Calculated properties

Compound; Symmetry; System; Theory; Remark; Result; measured
NiTa2O6 (nickel tantalate); P4_2/mnm; -; HSE12s; -; maximum site-projected spin moment 1.793 Bohr magnetons; ordered moment 1.6 μB (for Ni, 1.5 K, neutron powder diffraction)
HfZrS2Te2; C2/m; sheet, 1 layer; DFT-LDA; -; vacuum work function 5.28 eV; -
(11-20)-oriented LaY2ScIn4 surface; R-3m; 13.1 Å slab; r2SCAN+SOC; doubtful: it includes the strain energy of another functional's geometry; surface energy 0.89 J m⁻²; -
LiAgCu16; C2/m; -; PET-MAD-S 1.6 (machine-learned potential); -; mean atomic volume 11.9 Å³ per atom; -
InGaTeS; Pm; -; r2SCAN meta-GGA; doubtful: it includes the strain energy of another functional's geometry; E_f -0.52 eV atom⁻¹; -
(10-11)-oriented Mn3Fe surface; P6_3/mmc; 11.5 Å slab; optB86b-vdW; -; near-Fermi-level density of states (DOS, window half-width ≈ 0.2 eV) 1.389 states/eV per atom; -
RbLiSe; P4/nmm; neutral H interstitial, 24-atom cell; PBEsol+D3(BJ); -; "M_tot per cell 0.997 Bohr magnetons; maximum site-projected spin moment 0.484 Bohr magnetons"; -
ordered Hf2In0.5Ga0.5; P4/mcc; neutral vacancy on the In sublattice (V(In)), pure-element reservoirs, 24-atom supercell; DFT (PBEsol); -; E_form 1.46 eV; -
LuAuAl; P31m; substitutional Zn on the Al site (Zn(Al)), site fraction 1/9; HSEsol; -; near-Fermi-level density of states (DOS, window half-width ≈ 0.4 eV) 0.418 states/eV per atom; -
Ru2Ni; Cmcm; -; PET-OMat-S (machine-learned potential); -; min. optical phonon freq. at Γ (imag. as negative) 145.6 cm^-1; -
(1 1 1)-oriented Mg6Ga2N surface; Fm-3m; 19.8 Å slab; HSE06 hybrid DFT; -; calculated E_gap 0.00 eV; -
K3NaCu2As2; Pm; neutral As vacancy (9-fold site), 32-atom cell; HSE06 hybrid DFT; -; "calculated largest energy gap near the Fermi level 0.750 eV; calculated energy separation between the highest filled and lowest empty states 0.334 eV; M_tot per cell 1 Bohr magnetons; maximum site-projected spin moment 0.064 Bohr magnetons"; -
Ba2SnIn; Cm; -; r2SCAN meta-GGA; -; near-Fermi-level density of states (DOS, window half-width ≈ 0.4 eV) 0.581 states/eV per atom; -
SrSiO3 (strontium metasilicate); Pm-3m; substitutional H on the O site (H(O)), site fraction 1/24; r2SCAN meta-GGA; -; "unit cell dimension a 3.678 Å; average distance from the dopant site to its 2 nearest neighbors 1.953 Å; atomic volume change ΔΩ/Ω0 1.656 %"; -
Ta2Si (ditantalum silicide); I4/mcm; substitutional vanadium on the Si site, site fraction 1/8; DFT (PBEsol); -; substitution energy 2.28 eV; -
(1 0 0)-oriented TaSi2C3 surface; I-4m2; 4.8 Å slab; DFT (PBEsol); -; near-Fermi-level density of states (DOS, window half-width ≈ 0.2 eV) 0.416 states/eV per atom; -